## WFeRu₆ [P4/mmm, No. 123]
r²SCAN results
remark: not the ground state
cell volume per atom: 13.7 Å^3/atom

## Co₅Cu₃ [R-3m, No. 166], ε_biax = +0.75% in the (0001) plane
PBEsol results
cell volume per atom: 10.9 Å^3/atom

## C₆H₈N₂O₂ [P2₁/c, No. 14], 6 GPa
HSE06+D3(BJ) results
cell volume per atom: 6.9 Å^3/atom
experiment: C6H8N2O2 (P21/c) at ambient pressure: volume = 9.13 Å³/atom (100 K, diffraction)

## Li3VO4 [C2/m]
MACE-MPA-0+D3(BJ) (machine-learned potential) results
cell volume per atom: 8.5 Å^3/atom
experiment: Li3VO4 (Pmn21): volume = 10.65 Å³/atom (diffraction)

## Ti₄NbCo₅ [P4/mmm, No. 123], 16 GPa
PBEsol results
cell volume per atom: 11.9 Å^3/atom

## C10H4Cl2N4Te4 [P21/c]
PET-OMat-S+D3(BJ) (machine-learned potential) results
remark: doubtful: it relaxed to a cell whose proportions differ from the given one's by over 8%
cell volume per atom: 14.8 Å^3/atom

## ReMn₂Ga [Fm-3m, No. 225]
BEEF-vdW results
cell volume per atom: 12.6 Å^3/atom

## Pb4Ga4GeS12 [P-421c], +3.6% biaxial strain in the (001) plane
PBEsol results
cell volume per atom: 24.2 Å^3/atom
experiment: unstrained Pb4Ga4GeS12 (P-421c): volume = 23.43 Å³/atom (293 K, diffraction)